Computed values

CdF4Pb (P4/mmm), at a pressure of 20 GPa / HSE06 / average volume per atom: 13.1 A^3/atom
Mg2SnO4 (magnesium orthostannate) (C2/m), under uniaxial strain of +0.75% in the [100] direction / PET-OMat-S (machine-learned potential) / average volume per atom: 12.2 A^3/atom
Ge3SeTe2 (Pmmn) / HSE06 / average volume per atom: 25.9 A^3/atom
NbTa2W8 (C2/m), at a pressure of 6 GPa / MACE-MPA-0 (machine-learned potential) / average volume per atom: 16.3 A^3/atom
Zr2CdC (P63/mmc) / r²SCAN / average volume per atom: 18.4 A^3/atom
ZnP2 (zinc diphosphide) (Pna2_1) / HSE06 / average volume per atom: 19.9 A^3/atom [experimental value: ZnP2 (P41212): volume 19.99 Å³/atom (diffraction)]
PSeU (P4/nmm) / SevenNet-l3i5 (machine-learned potential) / average volume per atom: 20.8 A^3/atom [experimental value: volume 21.30 Å³/atom (diffraction)]
Pt2Ta3 (I4/mmm) / PBEsol / average volume per atom: 16.7 A^3/atom
B2Ga3P2Sb3 (I-4m2) / PBEsol / average volume per atom: 20.7 A^3/atom
GePtSiTi2 (Pmc2_1) / PBEsol / average volume per atom: 15.0 A^3/atom
FeLu2O4 (I4/mmm) / rMS-RPBEl (remark: doubtful: the cells may be in different spin or electronic states, so their differences needn't come from the stated change) / average volume per atom: 11.7 A^3/atom
MoSe6Sr3 (P2_1/c) / PBEsol / average volume per atom: 27.1 A^3/atom